GGA-PBEsol run on FeCo6Pd in Pmm2 finished: atomic volume = 11.1 Å³ per atom
WC run on zinc-blende ZnSe in F4̄3m, No. 216 finished: atomic volume = 22.9 Å³ per atom [experiment: volume = 22.76 Å³/atom (diffraction)]
GGA-PBEsol run on CuNbSe₃ in R3̄, No. 148 finished: atomic volume = 19.7 Å³ per atom
GGA-PBEsol run on YNiCuZn in R3m, No. 160, +1% uniaxial strain along [11-20] finished: atomic volume = 16.5 Å³ per atom